First-principles data

WHfSSe3 [P3m1] by r2SCAN+D3(BJ) => density 7.979 g/cc, average nearest-neighbor distance 2.558 Å, cell parameter a 3.441 Å, lattice parameter c 12.81 Å, mean distance d_avg of the 6 nearest atoms from the Hf site 2.577 Å
rhombohedral antimony trisulfide (Sb2S3) [R-3m, no. 166] by PET-OMAD-S+D3(BJ) (machine-learned potential) => volume 22.3 Å3/atom; vs lab value: Sb2S3 (Pnma): volume = 24.22 Å³/atom (128 K, diffraction)
monoclinic W2Mo5 intermetallic [C2/m, no. 12], at p = 7.5 GPa by MACE-MPA-0 (machine-learned potential) => volume 15.4 Å3/atom
WC-type niobium nitride [P-6m2, no. 187], +1.5% (11-20) biaxial strain, out-of-plane dimension fixed by DFT-r2SCAN => calculated E_g 0.00 eV; vs lab value: unstrained NbN (Fm-3m): band gap = 0 eV (a metal, no gap)
monoclinic MoPtTe4 (molybdenum platinum telluride) [P2/m, no. 10] by rev-vdW-DF2 => calculated E_g 0.00 eV
SrNbAsO6 [P312] by DFT-PBE => lowest zone-center optical phonon frequency (negative if imaginary) 43.08 cm⁻¹, average high-frequency dielectric constant 4.103, polarization-averaged long-wavelength refractive index 2.026, refractive index difference n_e − n_o -0.376
monoclinic PbCdO2 (lead cadmium oxide) [C2/m, no. 12] by DFT (LDA) => formation enthalpy -1.13 eV atom⁻¹
rhombohedral NiCu3 intermetallic [R-3m, no. 166], under biaxial strain of +1% in the (0001) plane by MEAM (force field) => volume 11.7 Å3/atom
tetragonal ordered Ba0.5Sr0.5TiO3 [P4/mmm, no. 123], +3.6% (110) biaxial strain, out-of-plane dimension fixed by DFT-PBEsol => average nearest-neighbor distance 2.169 Å, shortest Ba–neighbor distance in the first coordination shell 2.839 Å, maximum first-shell bond length around barium 2.882 Å
α-Si3N4 [P31c], -2.4% biaxial strain in the (0001) plane, other dimensions held by DFT-PBEsol => energy difference ΔE with respect to the unstrained lattice 21.41 meV/atom, average in-plane stress (tensile positive) -14.12 GPa
hexagonal ordered Mg0.5Zn0.5 [P63/mmc, no. 194], +2% (0001) biaxial strain, out-of-plane dimension fixed by DFT-PBEsol => average nearest-neighbor distance 2.781 Å, shortest Mg–neighbor distance in the first coordination shell 2.728 Å, maximum first-shell bond length around magnesium 3.295 Å
alpha-cristobalite-like carbon dioxide, under biaxial strain of -3.6% in the (001) plane by PET-OMat-S (machine-learned potential) => volume 7.4 Å3/atom; vs lab value: unstrained CO2 (Pa-3): volume = 14.82 Å³/atom (150 K, diffraction)